Computed values

We ran OFR2 on Zr2PdAuCu2In2 in P-4m2 and found that its atomic volume is 17.2 Å^3/atom.
When rhombohedral SrSnO3 (strontium stannate) in R-3c is calculated with MACE-MPA-0+D3(BJ) (machine-learned potential), the atomic volume is 13.5 Å^3/atom. As measured, SrSnO3 (Pnma) has a volume of 13.13 Å³/atom (diffraction).
We ran PBEsol on hexagonal Re2GaC in P6_3/mmc and found that its atomic volume is 12.3 Å^3/atom.
We ran PBEsol on orthorhombic YZn3Ni2 in Cmmm and found that its atomic volume is 14.8 Å^3/atom.
When CsAlTe2 in Ama2 is calculated with PBEsol, the atomic volume is 44.1 Å^3/atom.
We ran PBEsol on tetragonal ZnSc3Ru2 in P4/mmm and found that its atomic volume is 16.6 Å^3/atom.
We ran PET-MAD-S 1.6 (machine-learned potential) on Ge4SnSSe4 in R3m and found that its atomic volume is 24.3 Å^3/atom.
When tetragonal KRb3Sr4Bi4 in I4mm is calculated with r2SCAN, the atomic volume is 47.6 Å^3/atom.
We ran LDA on tetragonal Mg2Y2AgAu3 in I4mm and found that its atomic volume is 19.4 Å^3/atom.
We ran r²SCAN+D3(BJ) on BaCu2GeS3Se in P1 and found that its atomic volume is 22.5 Å^3/atom.
We ran OFR2 on cubic TiPdNiIn in F-43m and found that its atomic volume is 15.1 Å^3/atom.
When Ti6RhNi in Pm-3 is calculated with MACE-MPA-0 (machine-learned potential), the atomic volume is 15.2 Å^3/atom.
We ran PBEsol+D3(BJ) on tetragonal Mg5ZnO6 in P-4m2 (P = 1.5 GPa) and found that its atomic volume is 14.3 Å^3/atom.
When tetragonal FeCu2Al4 in I4/mmm is calculated with r²SCAN+rVV10, the atomic volume is 13.6 Å^3/atom.
We ran PET-OMat-S+D3(BJ) (machine-learned potential) on monoclinic Na4H4TeSSe2 in Cm and found that its atomic volume is 19.0 Å^3/atom.
We ran AM05 on tetragonal MgTiCu4In2 in P4/mmm and found that its atomic volume is 15.1 Å^3/atom.
We ran PBEsol on TaNbAl4 in F-43m and found that its atomic volume is 15.5 Å^3/atom.
We ran TM on tetragonal Mg2ZnO3 in I4/mmm (uniaxially strained by +0.8% along [001]) and found that its atomic volume is 9.5 Å^3/atom.
When AgCu2Al in P4/mmm is calculated with LDA (remark: doubtful: it relaxed to a cell whose proportions differ from the given one's by over 8%), the atomic volume is 13.0 Å^3/atom.
When orthorhombic Sc2ZrN3 in Immm is calculated with PBEsol, the atomic volume is 11.3 Å^3/atom.
We ran vdW-DF on trigonal AlBiCl6 in P312 and found that its atomic volume is 28.1 Å^3/atom. As measured, AlBiCl6 (P21/c) has a volume of 29.79 Å³/atom (diffraction).
We ran optPBE-vdW on cubic MgTi2Ir in Fm-3m and found that its atomic volume is 16.2 Å^3/atom.
We ran HSE06+D3(BJ) on Hf2SnSSe5 in P3m1 (+0.8% uniaxial strain along [11-20]) and found that its atomic volume is 23.8 Å^3/atom.
When NbRuSi in P-6m2 (+2% biaxial strain in the (10-10) plane) is calculated with r²SCAN+rVV10, the atomic volume is 15.0 Å^3/atom.
When rhombohedral GaAlO2 in R-3m (uniaxially strained by -2.4% along [1-100]) is calculated with PBEsol, the atomic volume is 10.2 Å^3/atom.
When monoclinic CsBr2 in C2/m is calculated with PET-MAD-S 1.6 (machine-learned potential), the atomic volume is 45.0 Å^3/atom.
We ran PBEsol on tetragonal copper nitroprusside (FeCuC5N6O) (under biaxial strain of -1.2% in the (001) plane) and found that its atomic volume is 18.8 Å^3/atom.
We ran r2SCAN on orthorhombic Ge7Sn3 in Imm2 and found that its atomic volume is 26.4 Å^3/atom.
When Zn2Hg2SSeTe2 in Fmm2 is calculated with PBE0, the atomic volume is 28.0 Å^3/atom.
We ran BLYP on PtCu3 in Pm-3m (+1% uniaxial strain along [110]) and found that its atomic volume is 13.6 Å^3/atom.
When hcp iridium in P6_3/mmc (under biaxial strain of +2.4% in the (11-20) plane) is calculated with optB88-vdW, the atomic volume is 15.2 Å^3/atom. Experiment gives unstrained Ir (Fm-3m) a volume of 14.15 Å³/atom (diffraction).
We ran SOGGA on monoclinic GaB3Sb2As2 in Cm and found that its atomic volume is 17.6 Å^3/atom.